Calculated properties

With rVV10, we obtain for B3InN4 (space group Imm2) a formation energy of -0.1 eV atom⁻¹. Calculations on a sheet of GeBi2Se2Te2 with LDA (remark: doubtful) yield an electron affinity χ of 5.5 eV. Calculations on Ti2N2ClBr (space group Pmm2) with LDA yield a m_e* of 0.26 mₑ. With HSE, we obtain for Cu3NbSe2S2 (space group Cmm2) (+1% biaxial strain in the (001) plane) a calculated lowest direct band-gap energy E_dir of 2.865 eV. Calculations on TaNbS4 (space group P-6m2) (+2.4% biaxial strain in the (0001) plane) with rVV10 (remark: without LO-TO splitting) yield a maximum zone-center phonon frequency (no LO-TO splitting) of 373 1/cm. With r²SCAN, we obtain for Al2GeO7Si (space group Cm) a formation energy of -2.8 eV atom⁻¹. With vdW-DF2, we obtain for a two-dimensional structure of ClINi (strained +0.5% along both in-plane axes) a total magnetic moment per atom of 0.7 μ_B/atom. Calculations on BaSrHf2O6 (space group Fm-3m) with PBE0@PBE yield a calculated lowest direct band-gap energy E_dir of 6.173 eV. Calculations on a sheet of MoSeTe (+1.5% uniaxial strain in its plane, at right angles to a shortest lattice vector) with revPBE (remark: doubtful) yield an ionization potential of 5.4 eV. With LAK, we obtain for HfNZr (space group Cmmm) (under 8 GPa pressure) a D(E_F) of 0.387 states/eV per atom. Calculations on HgS6Se2Zn7 (space group Cm) with HSE yield a calculated E_gap of 2.3 eV. Calculations on CaGe2Pd2 (space group I4/mmm) (biaxially strained by +1.5% in the (001) plane) with r²SCAN yield an out-of-plane strain ε_⊥ for the (001) orientation of -1.804 %. Calculations on orthorhombic GeN2Zn (space group Pna21) with LDA yield a calculated E_gap of 2.1 eV. Experimentally, it has a band gap of 3.2 eV (powder, diffuse reflectance at room temperature). With GGA-PBEsol, we obtain for Cs2HgS2 (space group Pbam) (biaxially strained by +2.4% in the (010) plane) a lattice constant a of 8.108 Å, a unit-cell edge length b of 9.890 Å, a cell parameter along the c axis of 4.632 Å, a theoretical density of 4.743 g/cm3, an avg. NN distance r_NN of 2.817 Å and a d_min(Cs–first shell) of 3.570 Å. With PBEsol0, we obtain for zinc blende AlP (biaxially strained by +1.2% in the (110) plane) a calculated E_gap of 2.8 eV. In experiments on unstrained AlP (F-43m), the band gap is 2.5 eV. Calculations on a two-dimensional structure of MoTe2 with r2SCAN+rVV10 yield an ionization potential of 5.1 eV. With HSE06@PBE, we obtain for Cs2K3LiO2Te (space group P-4m2) a calculated lowest direct band-gap energy E_dir of 1.978 eV. Calculations on MoNb2S8W (space group Pmm2) (uniaxial [100] strain of +3%) with GFN1-xTB (tight binding) (remark: doubtful: this method may have relaxed the cell to another structure than the given one) yield a volume per atom of 17 A^3/atom. With r²SCAN, we obtain for NaTaS3 (space group R3c) a volume per atom of 21 A^3/atom. Calculations on RuNi7Si4 (space group P-3m1) with GGA-PBE yield a volume per atom of 11 A^3/atom. Calculations on ordered In0.4Al0.6P (space group Imm2) (biaxially strained by +1% in the (100) plane) with GGA-PBEsol yield a minimum optical phonon frequency ω_min at the Γ point (imaginary modes negative) of 61.76 1/cm. With LDA, we obtain for Si2CO6 (space group C2) a formation energy of -2.4 eV atom⁻¹. Calculations on BiSeBr (space group Pnma) with r2SCAN+D3(BJ) yield a volume per atom of 30 A^3/atom. Calculations on tetragonal LiO2Y with GGA-PBEsol (remark: doubtful) yield a transverse elastic wave velocity in the polycrystal of 3.458 km/s and a Debye temperature from elastic constants of 494.7 K. Calculations on La5Pb3 (space group P63/mcm) with GGA-PBE yield a volume per atom of 36 A^3/atom. Calculations on InGa3Al2P6 (space group Pm) with GGA-PBE yield a lattice constant a of 5.571 Å, a unit-cell edge length b of 3.942 Å, a cell parameter along the c axis of 11.86 Å, a theoretical density of 3.596 g/cm3, an avg. NN distance r_NN of 2.396 Å and a lattice parameter β (conventional cell) of 90.03 degrees. With GGA-PBE, we obtain for Ba2O6ScTa (space group P4/mmm) (remark: doubtful) a m_e* of 0.45 mₑ. With EAM (force field), we obtain for FeNi4Pd2Pt (space group Pmm2) (remark: without LO-TO splitting) a maximum zone-center phonon frequency (no LO-TO splitting) of 280 1/cm. With GGA-PBEsol, we obtain for O10Ta3V (space group Pm) (biaxially strained by -0.8% in the (001) plane) an elastic strain energy of 2.147 meV/atom and a mean biaxial stress (tension positive) of -3.064 GPa. With GGA-PBEsol, we obtain for B-phase O2V (same cell size and shape as TiO2) an avg. NN distance r_NN of 1.830 Å and a mean first-shell distance at the V site of 1.937 Å. Calculations on Li3VO4 (space group Pmn21) (at 3 GPa) with GGA-PBEsol yield a calculated lowest direct band-gap energy E_dir of 4.083 eV. When Li3VO4 (Pmn21) at ambient pressure is measured, the optical gap is 3.87 eV (single crystal, UV-visible transmission edge). With rVV10, we obtain for Ge4STeSe2 (space group Pm) a d_min(Te–first shell) of 2.782 Å and a maximum first-shell Te–neighbour separation r_max of 2.863 Å.